Simulation summary

Calculations on monoclinic Sr₂LuRuO₆ (#14) (transition: Néel) with r²SCAN fit to orders yield a Curie–Weiss temperature Θ_CW from exchange parameters fitted to magnetic orderings of -241 K. In the lab, it shows a Curie-Weiss temperature of -353 K.